compound & symmetry & case & theory & remark & result & lab value \\
\hline
Ga2TiTa5C2 & Amm2 & - & r2SCAN & - & ΔE_f -0.62 eV per atom & - \\
AuAgBr4 & C2/m & - & rev-vdW-DF2 & doubtful: the gap is so narrow that the bands may be crossed or inverted & calculated E_g^dir 0.625 eV & - \\
chalcopyrite AgInS2 & I-42d & - & revTPSS & doubtful: it includes the strain energy of another functional's geometry & ΔE_f -0.34 eV per atom & - \\
Lu3Se2S & Immm & - & PET-MAD-S 1.6 (machine-learned potential) & - & lowest zone-center optical phonon frequency (negative if imaginary) 56.39 cm-1 & - \\
Mn2O3 (manganic oxide) & R-3 & (0001) biaxial strain, ε_∥ = -3%, ε_⊥ = 0 & SCAN+rVV10 & - & highest spin moment of any atom 4.636 μB & unstrained Mn2O3 (Pbca): ordered moment = 4.2 μB (for Mn, 2 K, neutron powder diffraction) \\
KTaO3 (potassium metatantalate) & R-3 & - & r2SCAN & - & modulus of rigidity (Hill average) 37.01 GPa; Young's modulus (Voigt–Reuss–Hill average) 96.86 GPa; energy relative to the Pm-3m phase 53.54 meV/atom; VRH Poisson's ratio 0.309; polycrystalline longitudinal sound velocity 4.792 km/s & KTaO3 (Pm-3m): shear modulus = 124 GPa, Young's modulus = 316 GPa, Poisson's ratio = 0.27 \\
Hf3Pt2NiAl3 & P-62m & - & LDA & - & electronic DOS in a window of about ±0.2 eV centered on the Fermi energy 0.281 states/eV per atom & - \\
AlGaIn2N4 & Amm2 & +0.5% [100] uniaxial strain & HSE06+BSE & - & median optical excitation energy 6.164 eV & - \\
bcc palladium & - & - & EAM (force field) & - & cell volume per atom 14.7 Å^3/atom & Pd (Fm-3m): volume = 14.71 Å³/atom (diffraction) \\
Pb3ZnS3Se & Pmmm & - & PBEsol & - & cell volume per atom 24.1 Å^3/atom & - \\
Cs6OTe2 & P-3m1 & at 0.5 GPa & r2SCAN & - & cell volume per atom 41.9 Å^3/atom & - \\
Sn3Bi2Se3Te3 & C2/m & +3% biaxial strain in the (010) plane, other dimensions held & r2SCAN & - & calculated band gap 0.00 eV & - \\